We ran DFT-PBEsol on Ba2ScBiN6 (P4/mmm) (+1.6% uniaxial strain along [110]) and found that its volume per atom is 15.8 Å^3/atom.
We ran PET-OMat-S+D3(BJ) (machine-learned potential) on AgGdOSe (P4/nmm) ((001) in-plane biaxial strain of +3%) and found that its volume per atom is 18.5 Å^3/atom.
When intermetallic Pd2Ni (P-3m1) is calculated with DFT-r2SCAN, the volume per atom is 13.9 Å^3/atom.
When the barium ruthenium oxide BaRuO3 (P63mc) ((10-10) in-plane biaxial strain of -1.5%) is calculated with DFT-r2SCAN, the volume per atom is 14.2 Å^3/atom. Experimentally, unstrained BaRuO3 (R-3m) has a volume of 13.78 Å³/atom (diffraction).
When In2GaAlO6 (Cm) is calculated with DFT-PBEsol, the volume per atom is 11.6 Å^3/atom.
When PdCuIn2 (P-6m2) is calculated with DFT-r2SCAN, the volume per atom is 18.0 Å^3/atom.
When intermetallic La3Cu2Zn4 (C2/m) is calculated with DFT-PBEsol, the volume per atom is 20.8 Å^3/atom.
We ran PET-OMat-S+D3(BJ) (machine-learned potential) on the indium silver selenide InAgSe2 (P-421m) and found that its volume per atom is 23.2 Å^3/atom. Experiment gives InAgSe2 (I-42d) a volume of 27.27 Å³/atom (diffraction).
When intermetallic Co2Pt7 (P-31m) is calculated with MACE-MPA-0 (machine-learned potential), the volume per atom is 14.9 Å^3/atom.
We ran DFT-r2SCAN on the barium fluoride BaF2 (P4/nmm) and found that its volume per atom is 18.1 Å^3/atom. Experimentally, BaF2 (Fm-3m) has a volume of 19.86 Å³/atom (diffraction).
We ran MS-PBEl on CoCs5O2Se (P4/mmm) and found that its volume per atom is 38.7 Å^3/atom.
We ran PET-OMat-S (machine-learned potential) on Zr3SiP (Cmcm) and found that its volume per atom is 19.8 Å^3/atom.
When GeO4Sr2 (P21/c) is calculated with DFT-r2SCAN, the volume per atom is 15.0 Å^3/atom.
When CrPtF6 (P-1) (no spin) is calculated with DFT-PBEsol, the volume per atom is 14.1 Å^3/atom.
When AlAsB2N2 (Fmm2) is calculated with rev-vdW-DF2, the volume per atom is 11.9 Å^3/atom.
When intermetallic Co3CuNi4 (Cm) is calculated with PET-OMat-S (machine-learned potential), the volume per atom is 10.9 Å^3/atom.